Task: estimate the MACE-MPA-0 (machine-learned potential) result for a two-dimensional crystal of Ti2SnPtSe8 in C2/m, No. 12 (1-layer slab) (remark: doubtful: it includes the strain energy of another functional's geometry).
Answer: formation energy from the elements -0.67 eV per atom

Task: estimate the r2SCAN result for CaSb7Te6 in R3m, No. 160 (dopants far apart).
Answer: pair association energy (negative favors association) 2.098 eV

Task: estimate the vdW-DF3-opt2 result for a two-dimensional crystal of AgSeO3 in P-1, No. 2 (1-layer slab).
Answer: E_vac − E_CBM 6.19 eV

Task: estimate the WC result for the point defect Tl_In in ScPtPdIn in F-43m, No. 216 (substituted fraction x = 1/8).
Answer: DOS within ~0.4 eV of EF 0.495 states/eV per atom

Q: What does r2SCAN+D3(BJ)-ATM give for the (11-20) surface of MgLaSc2Pd4 in R-3m (4.6 Å film)?
A: The DOS within ~0.2 eV of EF is 0.715 states/eV per atom.

Task: estimate the PBEsol result for a (10-10) film of PdAuSb2 (about 15 Å thick, with As for the outermost Sb).
Answer: WF 4.85 eV

Task: estimate the PBEsol result for Pt substituting for Pd in TaPd in P4/nmm (1 in 16).
Answer: substitutional energy -0.56 eV

Task: estimate the PBEsol result for the point defect Cl_B in ScMnFeB2 in I-4m2, No. 119 (10% Cl substitution).
Answer: unit cell dimension a 3.418 angstrom, c-axis length 9.062 angstrom, average nearest-neighbor distance at the doped site 2.209 angstrom and ΔV/V (per-atom volumes) 3.761 %

Q: What does HSE06 give for ordered In0.25Ga0.375Al0.375Sb in P1, No. 1?
A: The theoretical width of the largest electronic gap close to EF is 0.770 eV and the theoretical ε(lowest unoccupied) − ε(highest occupied) is 0.770 eV.

Task: estimate the BLYP result for the point defect Na_Rb in RbKAgP in Amm2, No. 38 (substituted fraction x = 1/8) (remark: doubtful: it includes the strain energy of another functional's geometry).
Answer: substitutional energy 0.05 eV

Task: estimate the HSE06 result for the point defect Ru_V in Mg3V2O8 in Cmce, No. 64 (substituted fraction x = 1/4).
Answer: unit cell dimension a 6.048 angstrom, lattice parameter b 11.48 angstrom, c-axis length 8.344 angstrom, mean dopant-site bond length (CN = 4) 1.816 angstrom and ΔV/V (per-atom volumes) 1.334 %

Q: What does r2SCAN give for the neutral point defect Vac_Si (site 4 of 4) in Ge7Si4C3 in R3m, No. 160 (pure-element reservoirs, 42-atom supercell)?
A: The formation energy E_f is 2.55 eV.

Q: What does LAK give for the neutral point defect Ba_Mg (14-fold site) in ordered Ba0.75Sr0.25Mg in P4/mmm, No. 123 (32-site supercell)?
A: The DOS within ~0.4 eV of EF is 0.932 states/eV per atom.

Task: estimate the PET-OMat-S (machine-learned potential) result for a (110)-oriented surface of MnPt2Al in P4/mmm, No. 123 (slab thickness = 4.0 Å) (remark: not the ground state).
Answer: surface energy 1.55 J/m²

Task: estimate the PBEsol result for Mn2Fe3Ge3 in R-3m (remark: doubtful).
Answer: vt (polycrystal) 3.606 km/s and Debye temperature derived from elastic moduli 532.7 K

Q: What does r2SCAN give for the point defect Cs_Ba in scheelite-type BaWO4 in I4_1/a, No. 88 (substituted fraction x = 1/4)?
A: The total magnetic moment per cell is 1 μ_B and the largest local magnetic moment (spin contribution) is 0.122 μ_B.

Task: estimate the HSE06 result for Zr5Ru in P4/mmm, No. 123.
Answer: theoretical band gap 0.00 eV

Task: estimate the r2SCAN+SOC result for CsRbPdSe2 in C2/m, No. 12.
Answer: volume 31.3 Å³/atom

Task: estimate the LMBJ result for Al2S3 in Cmc21.
Answer: electron effective mass 0.67 m₀

Q: What does PBEsol give for a (0001)-oriented surface of Fe2Co2Ge in R-3m, No. 166 (slab thickness = 4.1 Å)?
A: The surface energy is 2.75 J/m².

Q: What does WC give for the neutral point defect F_i in ScPbIO6 in P312, No. 149 (pure-element reservoirs, 27-atom supercell) (remark: doubtful: it includes the strain energy of another functional's geometry)?
A: The formation energy E_f is -1.11 eV.

Task: estimate the AM05 result for LaNiAl4Ge2 in R-3m, No. 166.
Answer: DOS within ~0.4 eV of EF 0.257 states/eV per atom

Q: What does HSE06 give for a (11-20) film of Ba3Au (about 14 Å thick, with Pd for the outermost Au)?
A: The WF is 2.28 eV.

Q: What does LDA give for the (001) surface of VCr2 in I4/mmm (12.9 Å film)?
A: The DOS within ~0.2 eV of EF is 0.712 states/eV per atom, the spin polarisation near the Fermi level is 2.25 % and the largest local magnetic moment (spin contribution) is 1.889 μ_B.

Task: estimate the mBEEF result for a (11-20)-oriented surface of SrIrCuZn in R3m, No. 160 (slab thickness = 6.4 Å).
Answer: WF 3.62 eV

Q: What does HISS give for the (10-10) surface of Mg2Cu3P in P63/mmc (8.6 Å film) (remark: doubtful: it includes the strain energy of another functional's geometry)?
A: The surface energy is 1.03 J/m².

Task: estimate the PET-OMat-S (machine-learned potential) result for a (010)-oriented surface of CdSn5Se6 in C2/m, No. 12 (slab thickness = 18.8 Å).
Answer: surface energy 0.25 J/m²

Q: What does r2SCAN+D3(BJ)-ATM give for a neutral Sb vacancy in La2AsSb in P63/mmc (32-atom cell, from the pure elements)?
A: The formation energy E_f is 3.30 eV.

Q: What does HISS give for a (101)-oriented surface of HfTa5Mo4 in P4/mmm, No. 123 (slab thickness = 12.6 Å) (remark: doubtful: it includes the strain energy of another functional's geometry)?
A: The surface energy is 3.10 J/m².

Q: What does r2SCAN give for the point defect Zn_Al in In5AlAs6 in C2, No. 5 (substituted fraction x = 1/4) (remark: doubtful)?
A: The substitutional energy is 1.13 eV.

Task: estimate the HSE12 result for a (010)-oriented surface of SrZnO2 in Pnma, No. 62 (slab thickness = 5.0 Å).
Answer: theoretical smallest direct gap 2.928 eV
Experiment gives SrZnO2 (Pnma) a band gap of 3.95 eV (nanostructure, optical absorption edge).

Q: What does HSEsol+SOC give for a (010)-oriented film of Hf2ZrIn3 (~13 Å slab cut parallel to the {110} planes of the tetragonal parent structure)?
A: The WF is 4.06 eV.